First-principles data

formula, space group, case, theory, calculated band gap [eV], expt.
antimony(III) fluoride (SbF₃), No. 40, -, PBE0, 6.50, optical gap = 4.3 eV (UV-vis-NIR absorption edge)
chalcopyrite zinc germanium diarsenide, No. 122, r2SCAN-optimized structure, PBE0, 1.61, "band gap = 1.16 eV (thermal gap, extrapolated to 0 K, conductivity)"
Ca3WO6, P21/c, -, AM05, 3.22, "band gap = 3.6 eV (powder, diffuse reflectance)"
Cs₂CdGe₃S₈, No. 19, using the r2SCAN-rVV10 relaxed structure, HISS, 3.89, band gap = 3.38 eV (orthorhombic)